Computed values

compound	space group	case	functional	remark	result	observed
SnWO5	I4mm	-	SevenNet-l3i5 (machine-learned potential)	-	mean atomic volume 19.3 Å^3/atom	-
Sr4MnTaO8	Cmmm	-	PBE+U	-	mean atomic volume 14.6 Å^3/atom	-
CsGeClI2	Pmm2	-	optB88-vdW	-	m_h* (harmonic average over directions) 0.107 m0	-
MnFe3	P4/mmm	(110) in-plane biaxial strain of +2%	rSCAN	-	calculated VBM–CBM gap 0.00 eV	-
NbWTe4	-	sheet, -1.5% biaxial strain in its plane	GGA-PBE	without LO-TO splitting	ω_max(Γ) 266 cm^-1	-
CaWO4	I41/amd	-	GGA-PBE	-	G_VRH 24.69 GPa; Young's modulus (Voigt–Reuss–Hill average) 66.31 GPa; C11 132.2 GPa; C12 30.16 GPa; C13 44.41 GPa	CaWO4 (I41/a): Young's modulus 96 GPa; CaWO4 (scheelite, I41/a): shear modulus 37.4 GPa (single crystal, 298 K, isotropic average)
ZnSnO3	R32	relaxed from the R32 structure	GGA-PBEsol	-	lowest ω_opt(Γ) (< 0 if imaginary) 99.52 cm^-1	-
KLaTi2O6	Amm2	external pressure of 8 GPa	GW (G0W0@PBE)	-	calculated VBM–CBM gap 3.36 eV	-
ordered AlTa0.5Nb0.5O4	Cm	(001) in-plane biaxial strain of -1.5%	DFT-LDA	-	calculated VBM–CBM gap 3.61 eV	-
TaP	P63mc	-	PET-MAD-S 1.6 (machine-learned potential)	doubtful: it relaxed to a cell whose proportions differ from the given one's by over 8%	mean atomic volume 18.7 Å^3/atom	-
GeSe2	I-42d	+4.5% uniaxial strain along [001]	GGA-PBEsol	-	E_strain 1.878 meV atom⁻¹; uniaxial stress (tension positive) 0.552 GPa	-
MgLaAlO4	I4mm	-	MACE-MPA-0 (machine-learned potential)	-	heat of formation -2.57 eV per atom	-
Zn2Ta2O7	Fd-3m	-	DFT-LDA	-	conduction-band effective mass 0.27 m0	-
Y2GeSiO7	Cm	+1% biaxial strain in the (010) plane, other dimensions held	r²SCAN	doubtful	m_h* (harmonic average over directions) 3.073 m0	-
ordered InTe0.25Se0.375S0.375	P3m1	-1.6% strain applied along the [1-100] axis	PET-MAD-S 1.6+D3(BJ) (machine-learned potential)	-	mean atomic volume 29.4 Å^3/atom	-
TiTaSi2	P4/mmm	-	DFT-LDA	-	calculated VBM–CBM gap 0.00 eV	-
ZrPt3Si3Ge	Pm	(001) in-plane biaxial strain of +1%	GGA-PBE	-	electronic DOS in a window of about ±0.2 eV centered on the Fermi energy 0.417 states/eV per atom	-
ordered NbAs0.5P0.5	P-6m2	-	GGA-PBEsol	-	heat of formation -0.92 eV per atom	-
ordered Cd0.5Zn0.5Se	P3m1	-	PET-OMAD-S (machine-learned potential)	-	C44 16.94 GPa	-
BeCdO2	P3m1	-	GGA-PBE	-	volumetric mass density 5.603 g/cm^3; average distance from each atom to its closest neighbor 1.787 Å; unit-cell edge length a 3.091 Å; unit-cell edge length c 5.497 Å; mean Cd-site bond distance (CN = 4) 2.168 Å	-
CdSnPAs	R3m	-2.4% strain applied along the [0001] axis	LAK	-	electronic DOS in a window of about ±0.2 eV centered on the Fermi energy 0.145 states/eV per atom	-
ordered Sc0.25Ga0.75N	P-6m2	external pressure of 1.5 GPa	GGA-PBE	-	unit-cell edge length a 3.470 Å; unit-cell edge length c 9.076 Å; volumetric mass density 5.442 g/cm^3; average distance from each atom to its closest neighbor 2.003 Å; d_min(N–first shell) 2.003 Å; maximum first-shell bond length around nitrogen 2.320 Å	-
spinel LiV2O4	-	(001) in-plane biaxial strain of +0.75%	r²SCAN	-	magnetization M 0.43 μB/atom	-
rock-salt TaC	Fm-3m	-	GGA-PBE	-	mean atomic volume 11.2 Å^3/atom	volume 11.04 Å³/atom (diffraction)
Nb3MoS8	Pmm2	-1% uniaxial strain along [001]	vdW-DF-C09	-	E_strain 1.078 meV atom⁻¹; uniaxial stress (tension positive) -1.716 GPa	-
W2Ge3C5	I-4m2	-	SCAN	-	electronic DOS in a window of about ±0.2 eV centered on the Fermi energy 0.333 states/eV per atom	-
NbC	P63/mmc	using the NbN cell parameters	RPBE	-	electronic DOS in a window of about ±0.2 eV centered on the Fermi energy 0.227 states/eV per atom	-
BaLaBi	I4/mmm	-	MACE-MPA-0 (machine-learned potential)	-	lowest ω_opt(Γ) (< 0 if imaginary) 42.31 cm^-1	-
Ba4P2FCl	C2/m	-	PBE+D4	doubtful	conduction-band effective mass 0.50 m0	-
Al2W3	C2/m	-	AM05	-	electronic DOS in a window of about ±0.2 eV centered on the Fermi energy 0.393 states/eV per atom	-
Li2AgBi	Fm-3m	-	RPBE	-	mean atomic volume 19.9 Å^3/atom	Li2AgBi (F-43m): volume 19.10 Å³/atom (diffraction)
SnCdSSe	Pmm2	-	GGA-PBE	-	lowest ω_opt(Γ) (< 0 if imaginary) 32.94 cm^-1	-